DFT results

GGA-PBEsol gives mixed-valence perovskite CsAuCl₃ a volume of 29 Å³/atom. Measurements on it find a volume of 30.49 Å³/atom (diffraction).
GFN1-xTB (tight binding) predicts that the cobalt nickel silicide Co₄NiSi₁₀ (C2/m, No. 12) (-3.6% strain applied along the [010] axis) has a volume of 14 Å³/atom.
LDA predicts that ordered Zn₀.₅Hg₀.₅Se₀.₇₅Te₀.₂₅ (Pm, No. 6) (-1.2% strain applied along the [100] axis) has a volume of 26 Å³/atom.
GGA-PBEsol predicts that Li₂SbVO₆ (R3̄, No. 148) has a volume of 10 Å³/atom.